First-principles data

We ran r2SCAN+SOC on Mg2Y2LuIn [P-3m1] (+1.5% isotropic strain within the (0001) plane) and found that its atomic volume is 27.0 Å3/atom.

We ran SevenNet-0 (machine-learned potential) on MgY2ScAs [P4/mmm] and found that its atomic volume is 30.2 Å3/atom.

When Os4Al3Si [P4/mmm] is calculated with PET-OMat-S (machine-learned potential), the atomic volume is 13.5 Å3/atom.

When MnVCo6Ga4 [C2/m] is calculated with MACE-MPA-0 (machine-learned potential), the atomic volume is 12.0 Å3/atom.

When CsKNaLiTe2 [Pmm2] is calculated with HSE06 (remark: doubtful: it includes the strain energy of another functional's geometry), the enthalpy of mixing ΔH_mix from the P4mm end members CsKNa2Te2 and CsKLi2Te2 is 19.72 meV atom⁻¹.

We ran rev-vdW-DF2 on AlGa4As5 [R3m] (remark: doubtful: it includes the strain energy of another functional's geometry) and found that its formation energy per atom is -0.34 eV atom⁻¹.

When WPdNi2 [I-4m2] is calculated with MACE-MPA-0 (machine-learned potential), the lowest optical phonon frequency at Γ (imaginary shown as negative) is 129.0 1/cm.

We ran LDA (VWN) on TiMo6 [R-3m] and found that its mean density of states in a window of roughly ±0.2 eV centred on EF is 0.519 states/eV per atom.

We ran rVV10 on Na2HfI6 [R-3] and found that its bulk elastic modulus is 15 GPa.

When MnGa4 [Pnnm] is calculated with HSE06 (remark: not the ground state), the calculated energy gap is 0.00 eV. When MnGa4 (Im-3m) is measured, the band gap is 0 eV (a metal, no gap).

When BaO2 [Cmcm] is calculated with PBEsol, the Hill-averaged shear modulus GH is 13.36 GPa, the Young's modulus (Voigt–Reuss–Hill average) is 35.18 GPa, the polycrystalline Poisson's ratio ν (Hill average) is 0.316, the isotropic aggregate VP is 3.237 km/s and the aggregate shear-wave velocity VS is 1.679 km/s.

We ran PBEsol on RuPt2Al4 [R-3m] (+2% uniaxial strain along [0001], other dimensions held) and found that its lowest optical phonon frequency at Γ (imaginary shown as negative) is 91.27 1/cm.

When Sr2PdPtCd6 [Amm2] is calculated with PBEsol, the atomic volume is 23.8 Å3/atom.

We ran HSE06 on Ti3Pd2Zn [P4mm] (remark: doubtful: it includes the strain energy of another functional's geometry) and found that its formation energy per atom is -0.52 eV atom⁻¹.

When KAlSe2 [R-3m] is calculated with PBEsol (remark: without LO-TO splitting), the top zone-centre optical mode is 358 1/cm.

When Ti3VCN3 [Pmm2] is calculated with HSE06 (remark: doubtful: it includes the strain energy of another functional's geometry), the formation energy per atom is -1.48 eV atom⁻¹.

We ran PBEsol on Ag2SiSeTe2 [Cmc21] and found that its lowest optical phonon frequency at Γ (imaginary shown as negative) is 22.89 1/cm, its direction-averaged lattice contribution to the thermal conductivity at 300 K is 0.660 W/(m·K) and its lattice thermal conductivity (κxx + κyy + κzz)/3 at 300 K with one isotope per element is 0.667 W/(m·K).

When LaRhSi [P4/nmm] (on the lattice of CaRhSi) is calculated with r2SCAN, the lowest optical phonon frequency at Γ (imaginary shown as negative) is 94.09 1/cm.

We ran r2SCAN on BeZn2Se3 [P3m1] and found that its density is 4.988 g/cm³, its mean nearest-neighbour distance is 2.341 Å, its lattice parameter a is 3.891 Å, its length of lattice vector c is 9.564 Å and its average distance from the Be site to its 4 nearest neighbors is 2.314 Å.

We ran r2SCAN on Sr2AuBiO6 [C2/m] and found that its atomic volume is 15.1 Å3/atom.

When HgMg3STe3 [P3m1] is calculated with PBEsol, the ΘD (elastic) is 174.2 K.

When Si3C [C2/m] is calculated with r2SCAN (remark: without LO-TO splitting), the top zone-centre optical mode is 680 1/cm.

We ran PBEsol on Be2ZnHgS4 [P-42m] (+1% biaxial strain in the (001) plane, other dimensions held) and found that its low-frequency dielectric constant is 10.6.

We ran Hartree-Fock on CsRbLi2S2 [P4mm] (remark: doubtful: the cell isn't fully relaxed) and found that its lowest optical phonon frequency at Γ (imaginary shown as negative) is 57.24 1/cm.